First-principles data

r²SCAN+rVV10 predicts that monoclinic Cs2ZnSnS4 [C2, #5] has a bulk modulus B_0 of 17 GPa.

r²SCAN+U gives monoclinic Ca2MnCr2VO8 [Pc, #7] a magnetic moment per atom of 0.00 μB per atom.

DFT-r2SCAN predicts that Fe10Pt17Al3 [P2/m] has a calculated band-gap energy of 0.00 eV.

DFT-r2SCAN predicts that orthorhombic Sc3TiN4 [Cmmm, #65] has a shear modulus of elasticity of 183 GPa and a Young's modulus of elasticity of 436 GPa.

DFT-r2SCAN predicts that orthorhombic Mg2Rh2Hg [Cmcm, #63] has a ρ_calc of 8.86 g/cm3, an energy above the lowest-energy combination of other phases of 70 meV atom⁻¹, a cohesive energy of the solid of 3.27 eV atom⁻¹ and an electronic density of states at the Fermi level N(E_F) of 0.42 per eV per atom.

the study of a defect (r²SCAN+rVV10, against HSE06's band edges) gives Cl vacancy in GaSb2SeS3Cl [P21/m] an E_form (mid-gap Fermi level, growth conditions favoring the defect) of 0.16 eV.

DFT-r2SCAN gives the (101) surface of K4Cu2Te2S [I-42m] a surface energy per unit area of 0.13 J/m2.

r²SCAN+rVV10 gives HgZnBr4 [I-4] a formation energy per atom of -0.75 eV atom⁻¹.

PBE0 predicts that rhombohedral CoAlO3 [R3c, #161] has a calculated band-gap energy of 4.67 eV.

DFT-r2SCAN predicts that tetragonal Ti9Fe4Ir3Bi2 [P4mm, #99] has a cell volume per atom of 16.5 Å^3/atom.

r²SCAN+rVV10 gives trigonal V2S5 [P-3m1, #164] a bulk modulus B_0 of 30 GPa.

DFT-r2SCAN predicts that the (010) face of monoclinic Zn23Be2S24 [Cm, #8] has a surface energy per unit area of 0.51 J/m2.

DFT-r2SCAN gives triclinic Zn75In4Cr25N104 [P1, #1] a formation energy per atom of -0.24 eV atom⁻¹.

In the lab, Zn3MoN4 (Pmn21) shows a volume of 12.33 Å³/atom (295 K, diffraction). DFT-r2SCAN gives orthorhombic Zn3MoN4 [Pmn21, #31] a cell volume per atom of 12.1 Å^3/atom.

r²SCAN+rVV10 gives AgRh2Se4 [Fd-3m] a magnetic moment per atom of 0.00 μB per atom.

DFT-HSE06 predicts that orthorhombic AgMg2GaSe4 [Pmn21, #31] has a magnetic moment per atom of 0.00 μB per atom.

r²SCAN+rVV10 gives triclinic GdSb17As6TeS35 [P1, #1] a formation energy per atom of -0.34 eV atom⁻¹.

DFT-r2SCAN gives rhombohedral PdSnTe [R3, #146] a formation energy per atom of -0.43 eV atom⁻¹.

DFT-r2SCAN gives the (001) face of orthorhombic Sc3RuC4 [Immm, #71] an electron work function of 2.16 eV.

DFT-r2SCAN gives InPaN2 [R3m] a ρ_calc of 7.92 g/cm3, an energy above the lowest-energy combination of other phases of 288 meV atom⁻¹ and a cohesive energy of the solid of 5.58 eV atom⁻¹.

DFT-r2SCAN gives Li4CaZn [Cmmm] a magnetic moment per atom of 0.00 μB per atom.

DFT-HSE06 gives trigonal Ga2AlS4 [P-3m1, #164] a calculated minimum direct band gap of 2.65 eV and a calculated band gap including spin-orbit coupling of 2.44 eV.

r²SCAN+rVV10 gives orthorhombic RaNbO3 [Cmcm, #63] (NM calculation) a cell volume per atom of 14.4 Å^3/atom.

DFT-r2SCAN predicts that trigonal Ta4NbC5 [P-3m1, #164] has a shear modulus of elasticity of 223 GPa and a Young's modulus of elasticity of 547 GPa.

DFT-r2SCAN gives triclinic NbV7O20 [P1, #1] a cell volume per atom of 15.0 Å^3/atom.

DFT-r2SCAN predicts that rhombohedral MgTi3C2N2 [R-3m, #166] has a ρ_calc of 4.58 g/cm3, an energy above the lowest-energy combination of other phases of 22 meV atom⁻¹, a cohesive energy of the solid of 6.33 eV atom⁻¹ and an electronic density of states at the Fermi level N(E_F) of 0.07 per eV per atom.

DFT-r2SCAN predicts that monoclinic CuAlZrSiN4 [Pc, #7] has a magnetic moment per atom of 0.00 μB per atom.

r²SCAN+rVV10 predicts that tetragonal CsZnIn2As3 [P42/mmc, #131] has a cell volume per atom of 28.6 Å^3/atom.

DFT-r2SCAN predicts that BaCo10As6 [Pnma] has a magnetic moment per atom of 0.00 μB per atom.

r²SCAN+U predicts that triclinic BaSrCoUO6 [P-1, #2] has a ρ_calc of 7.15 g/cm3 and an energy above the lowest-energy combination of other phases of 20 meV atom⁻¹.

DFT-HSE06 gives tetragonal Bi2ThO4Te [P4/mmm, #123] a calculated minimum direct band gap of 1.31 eV.

G0W0 from r²SCAN predicts that KBa(NH)(NH2) [P21/m] has a calculated E_g^G₀W₀ of 2.95 eV.